We ran HSE on the (100) surface of NbWMo2 (Immm) (9.5 Å film) and found that its calculated E<sub>gap</sub> is 0.0 eV.

We ran HSE on a (10-10)-oriented film of Pd<sub>2</sub>Te<sub>3</sub> (about 11 Å thick) and found that its calculated E<sub>gap</sub> is 0.0 eV.

We ran GGA-PBEsol on the Mn<sub>5</sub>Si (10-10) surface (No. 189) (7.3 Å film) (remark: doubtful) and found that its calculated E<sub>gap</sub> is 0.0 eV.

When the CdZn<sub>2</sub>O<sub>3</sub> (010) surface (No. 9) (10.1 Å film) is calculated with HISS, the calculated E<sub>gap</sub> is 2.9 eV.

When a two-dimensional crystal of TeSe<sub>2</sub> (No. 12) (4 layers) is calculated with r2SCAN+D3(BJ), the calculated E<sub>gap</sub> is 0.7 eV.

When the NiAs-type barium oxide (10-10) surface (No. 194) (13.0 Å film) is calculated with HSE, the calculated E<sub>gap</sub> is 1.8 eV. As measured, bulk BaO (Fm-3m) has a band gap of 4.2 eV (single crystal).

When SrMg<sub>2</sub>O<sub>3</sub> (No. 71) is calculated with HSE, the calculated E<sub>gap</sub> is 5.0 eV.

We ran HSE on a (110)-oriented film of Ba<sub>5</sub>Mg<sub>4</sub>Ga (about 9 Å thick ({110} on the underlying cubic axes), with Al for the outermost Ga) and found that its calculated E<sub>gap</sub> is 0.0 eV.

We ran GGA-PBEsol on a (100)-oriented film of Sc<sub>3</sub>SiN (about 9 Å thick (on the ordered crystal's own axes)) and found that its calculated E<sub>gap</sub> is 0.0 eV.

We ran r²SCAN on the (110) surface of TiHfCN (P4/mmm) (8.8 Å film) and found that its calculated E<sub>gap</sub> is 0.0 eV.

We ran HSE on the V<sub>10</sub>Mo (001) surface (No. 12) (5.6 Å film) and found that its calculated E<sub>gap</sub> is 0.0 eV.

When the TiNb (110) surface (No. 221) (9.1 Å film) is calculated with HSE, the calculated E<sub>gap</sub> is 0.0 eV.

When the PdAuAg<sub>4</sub> (100) surface (No. 12) (8.5 Å film) is calculated with r²SCAN, the calculated E<sub>gap</sub> is 0.0 eV.

We ran HISS on the B<sub>5</sub>P<sub>2</sub>AsSb<sub>2</sub> (100) surface (No. 5) (11.5 Å film) and found that its calculated E<sub>gap</sub> is 1.0 eV.

When a (101) film of Co2PtNi2Al5 (about 8 Å thick (on the ordered crystal's own axes)) is calculated with HSE, the calculated E<sub>gap</sub> is 0.0 eV.

We ran HISS on the Rh<sub>2</sub>NiGe (110) surface (No. 225) (6.2 Å film) and found that its calculated E<sub>gap</sub> is 0.0 eV.

We ran GGA-PBEsol on CuGaBr<sub>4</sub> (No. 5) and found that its calculated E<sub>gap</sub> is 1.8 eV.

When the (100) surface of GaAl4PAs4 (Imm2) (4.0 Å film) is calculated with HSE, the calculated E<sub>gap</sub> is 2.7 eV.

We ran HSE06+D3 on SbS<sub>2</sub> (No. 12) and found that its calculated E<sub>gap</sub> is 1.8 eV.

When the α-copper(I) tetrabromoaluminate (101) surface (15.0 Å film) is calculated with GGA-PBEsol, the calculated E<sub>gap</sub> is 2.3 eV. In the lab, bulk CuAlBr4 (P-42c) shows an optical gap of 4.39 eV (powder, diffuse reflectance onset).

We ran r²SCAN on the Sr<sub>5</sub>AgO<sub>6</sub> (010) surface (No. 12) (5.3 Å film) and found that its calculated E<sub>gap</sub> is 0.0 eV.

We ran HSEsol on La<sub>2</sub>Sc<sub>2</sub>BiSb (No. 107) and found that its calculated E<sub>gap</sub> is 0.0 eV.

We ran r²SCAN on InAl<sub>5</sub>As<sub>6</sub> (No. 5) and found that its calculated E<sub>gap</sub> is 1.8 eV.

When Ir<sub>2</sub>Co<sub>5</sub> (No. 12) is calculated with GGA-PBEsol, the calculated E<sub>gap</sub> is 0.0 eV.

We ran HSE on the (100) surface of YAuCuSi2 (I-4m2) (10.1 Å film) and found that its calculated E<sub>gap</sub> is 0.0 eV.

We ran SCAN on Sc<sub>4</sub>BiTe<sub>3</sub> (No. 139) and found that its calculated E<sub>gap</sub> is 0.0 eV.

We ran HSE on VPd (No. 129) and found that its calculated E<sub>gap</sub> is 0.0 eV.

When the Fe<sub>2</sub>PtPdNi<sub>2</sub> (110) surface (No. 123) (5.6 Å film) is calculated with r2SCAN+rVV10, the calculated E<sub>gap</sub> is 0.0 eV.

We ran r2SCAN+rVV10 on BaBi<sub>3</sub> (No. 221) and found that its calculated E<sub>gap</sub> is 0.0 eV.

We ran r²SCAN on Sc<sub>6</sub>Ir<sub>5</sub> (No. 71) and found that its calculated E<sub>gap</sub> is 0.0 eV.

When the Pd<sub>6</sub>InBi<sub>2</sub> (10-10) surface (No. 189) (6.5 Å film) is calculated with r²SCAN, the calculated E<sub>gap</sub> is 0.0 eV.

When the Ir<sub>7</sub>Rh<sub>2</sub> (11-20) surface (No. 162) (9.4 Å film) is calculated with r²SCAN, the calculated E<sub>gap</sub> is 0.0 eV.